First-principles data

| Formula | Symmetry | Case | Method | Remark | Result | experiment |
|---|---|---|---|---|---|---|
| simple cubic Ge | - | - | revPBE | - | density of states N(E) averaged over approximately EF ± 0.4 eV 0.491 states/eV per atom | - |
| tantalum tungsten carbide Ta5WC6 | Cmmm | - | RPBE | - | density of states N(E) averaged over approximately EF ± 0.4 eV 0.347 states/eV per atom | - |
| ordered Pb2ZnSe2Te0.5S0.5 | Amm2 | - | RPBE | doubtful | density of states N(E) averaged over approximately EF ± 0.4 eV 0.065 states/eV per atom | - |
| Mo6SnS8 | R-3 | -0.8% biaxial strain in the (10-10) plane | GFN1-xTB (tight binding) | - | density of states N(E) averaged over approximately EF ± 0.4 eV 0.600 states/eV per atom; total energy per atom referenced to zero strain 1.242 meV atom⁻¹; mean biaxial stress (tension positive) -1.384 GPa | - |
| ordered PdIn1.5Al0.5 | Cmmm | - | DFT-PBEsol | - | density of states N(E) averaged over approximately EF ± 0.4 eV 0.392 states/eV per atom | - |
| InGe2TaTe8 | Cm | - | optB88-vdW | - | density of states N(E) averaged over approximately EF ± 0.4 eV 0.337 states/eV per atom | - |
| L12 Fe3Pd | Pm-3m | spins ferromagnetic | DFT-PBE | - | density of states N(E) averaged over approximately EF ± 0.4 eV 1.078 states/eV per atom; DOS spin polarization near EF -67.26 %; highest spin moment of any atom 2.741 μB | - |
| hafnium niobium carbide Hf5Nb3C8 | P4/mmm | P4/mmm-ordered, unlike-pair fraction 17% | PW91 | - | density of states N(E) averaged over approximately EF ± 0.4 eV 0.246 states/eV per atom | - |
| NbTa5C3N3 | Imm2 | - | DFT-PBEsol | - | density of states N(E) averaged over approximately EF ± 0.4 eV 0.323 states/eV per atom | - |
| zirconium germanide Zr10Ge7 | P-31m | - | DFT-PBEsol | - | density of states N(E) averaged over approximately EF ± 0.4 eV 0.572 states/eV per atom | - |
| orthorhombic PdS2 | - | - | optB88-vdW | - | density of states N(E) averaged over approximately EF ± 0.4 eV 0.180 states/eV per atom | - |
| Ge4S3SeTe4 | P3m1 | on the lattice of Sn4S3SeTe4 | DFT-PBE | doubtful: a control may not isolate what it is meant to, or may not be quite as described | density of states N(E) averaged over approximately EF ± 0.4 eV 0.699 states/eV per atom | - |
| intermetallic HfMn2 | P63/mmc | - | WC | - | density of states N(E) averaged over approximately EF ± 0.4 eV 1.296 states/eV per atom | - |
| intermetallic CrAu4 | I4/m | spins antiparallel between neighbouring (110) planes | DFT-PBEsol | - | density of states N(E) averaged over approximately EF ± 0.4 eV 0.452 states/eV per atom; highest spin moment of any atom 4.063 μB | CrAu4 (Au4X structure, I4/m): ordered moment 3.2 μB (for Cr, literature magnetic measurement) |
| Sn3Sb2Te6 | C2/m | +0.5% biaxial strain in the (010) plane | DFT-PBE | - | density of states N(E) averaged over approximately EF ± 0.4 eV 0.344 states/eV per atom | - |
| titanium tungsten aluminum carbide Ti3W3Al2C4 | P-3m1 | - | DFT (LDA) | - | density of states N(E) averaged over approximately EF ± 0.4 eV 0.355 states/eV per atom | - |
| titanium niobium nitride TiNbN2 | C2/m | - | DFT-r2SCAN | - | density of states N(E) averaged over approximately EF ± 0.4 eV 0.416 states/eV per atom | - |
| B2NSb | Amm2 | - | DFT (LDA) | - | density of states N(E) averaged over approximately EF ± 0.4 eV 0.370 states/eV per atom | - |
| WGe2SiO8 | Immm | -1.2% (001) biaxial strain | DFT (LDA) | - | density of states N(E) averaged over approximately EF ± 0.4 eV 0.217 states/eV per atom; total energy per atom referenced to zero strain 5.291 meV atom⁻¹; mean biaxial stress (tension positive) -7.701 GPa | - |
| ordered TaW1.5Mo0.5N3 | P3m1 | +3% (11-20) biaxial strain | r²SCAN+rVV10 | - | density of states N(E) averaged over approximately EF ± 0.4 eV 0.584 states/eV per atom | - |
| titanium niobium vanadium oxide Ti2NbVO8 | C2/m | external pressure of 1.5 GPa | DFT (LDA) | - | density of states N(E) averaged over approximately EF ± 0.4 eV 0.402 states/eV per atom; DOS spin polarization near EF 64.96 %; highest spin moment of any atom 1.192 μB | - |
| Al3B3N5As | P3m1 | - | rev-vdW-DF2 | - | density of states N(E) averaged over approximately EF ± 0.4 eV 0.173 states/eV per atom | - |
| hafnium tungsten zirconium sulfide HfWZr2S8 | C2/m | - | RPBE | - | density of states N(E) averaged over approximately EF ± 0.4 eV 0.377 states/eV per atom | - |
| tantalum ruthenium sulfide Ta4RuS8 | P-3m1 | - | DFT (LDA) | - | density of states N(E) averaged over approximately EF ± 0.4 eV 0.503 states/eV per atom | - |
| tantalum tungsten molybdenum nitride TaW2Mo3N6 | P3m1 | - | rSCAN | - | density of states N(E) averaged over approximately EF ± 0.4 eV 0.656 states/eV per atom | - |
| indium lithium oxide InLiO | P-42m | - | DFT (LDA) | - | density of states N(E) averaged over approximately EF ± 0.4 eV 0.275 states/eV per atom | - |
| zirconium aluminum antimonide Zr10Al3Sb3 | P-62m | +2.4% (0001) biaxial strain | AM05 | - | density of states N(E) averaged over approximately EF ± 0.4 eV 0.658 states/eV per atom | - |
| HfSi7C4Ge4 | P3m1 | - | DFT (LDA) | - | density of states N(E) averaged over approximately EF ± 0.4 eV 0.295 states/eV per atom | - |
| niobium molybdenum rhenium sulfide NbMo2ReS8 | P3m1 | -3% (0001) biaxial strain | DFT (LDA) | - | density of states N(E) averaged over approximately EF ± 0.4 eV 0.396 states/eV per atom | - |
| HfV4C3 | P63/mmc | - | DFT-PBEsol | - | density of states N(E) averaged over approximately EF ± 0.4 eV 0.689 states/eV per atom | - |
| ordered Hf0.5Ti0.5VO4 | P2 | - | rVV10 | - | density of states N(E) averaged over approximately EF ± 0.4 eV 0.386 states/eV per atom; DOS spin polarization near EF 96.38 %; highest spin moment of any atom 1.055 μB | - |
| tungsten molybdenum rhenium selenide W2MoReSe8 | Pmm2 | - | LAK | - | density of states N(E) averaged over approximately EF ± 0.4 eV 0.214 states/eV per atom | - |